[GGA-PBEsol] chalcopyrite AgGaS₂ (I4̄2d) (remark: without LO-TO splitting): highest optical phonon frequency at Γ = 350 cm^-1; vs lab value: highest zone-centre phonon 368.3 cm⁻¹ (E(TO) mode)
[GGA-PBE] NiCu₂Zn (P4/mmm), uniaxial [001] strain of +3%, laterally clamped (remark: without LO-TO splitting): highest optical phonon frequency at Γ = 231 cm^-1
[MACE-MPA-0 (machine-learned potential)] ordered CdSe₀.₅Te₀.₅ (R3m) (remark: without LO-TO splitting): highest optical phonon frequency at Γ = 155 cm^-1
[GGA-PBEsol] rock salt CsCl (remark: without LO-TO splitting): highest optical phonon frequency at Γ = 98 cm^-1; vs lab value: CsCl (Pm-3m): highest zone-centre phonon 101 cm⁻¹ (film, far-infrared transmission)
[PET-OMAD-S (machine-learned potential)] Ta₂SiC (P4/mmm) (remark: without LO-TO splitting): highest optical phonon frequency at Γ = 504 cm^-1
[PET-OMat-S (machine-learned potential)] TaTi₃O₈ (Cmmm) (remark: without LO-TO splitting): highest optical phonon frequency at Γ = 731 cm^-1
[PET-OMat-S (machine-learned potential)] InGaAlSb3 (Imm2), +1% biaxial strain in the (100) plane (remark: without LO-TO splitting): highest optical phonon frequency at Γ = 302 cm^-1
[PET-OMat-S (machine-learned potential)] NbWSi₄ (F222) (remark: without LO-TO splitting): highest optical phonon frequency at Γ = 433 cm^-1
[MACE-MPA-0 (machine-learned potential)] PdTe₂, 2D form (remark: without LO-TO splitting): highest optical phonon frequency at Γ = 210 cm^-1
[MACE-MPA-0 (machine-learned potential)] MoRu (P4/mmm) (remark: without LO-TO splitting): highest optical phonon frequency at Γ = 113 cm^-1
[GFN1-xTB (tight binding)] NbW₂MoSe₈ (P6̄m2) (remark: without LO-TO splitting): highest optical phonon frequency at Γ = 304 cm^-1
[PET-OMat-S+D3(BJ) (machine-learned potential)] Cd₂PI (R3m), -0.5% equibiaxial strain in (0001) (remark: without LO-TO splitting): highest optical phonon frequency at Γ = 305 cm^-1
[GGA-PBE] ordered Cd₀.₅Zn₀.₅Bi₂ (F222) (remark: without LO-TO splitting): highest optical phonon frequency at Γ = 127 cm^-1
[BLYP] RuVO4 (Cmmm) (remark: without LO-TO splitting): highest optical phonon frequency at Γ = 674 cm^-1
[rev-vdW-DF2] B₂NP (P6̄m2) (remark: without LO-TO splitting): highest optical phonon frequency at Γ = 1317 cm^-1
[r²SCAN] Sn₃S₂Se (P3̄m1), in the Pb₃S₂Se lattice (remark: without LO-TO splitting): highest optical phonon frequency at Γ = 206 cm^-1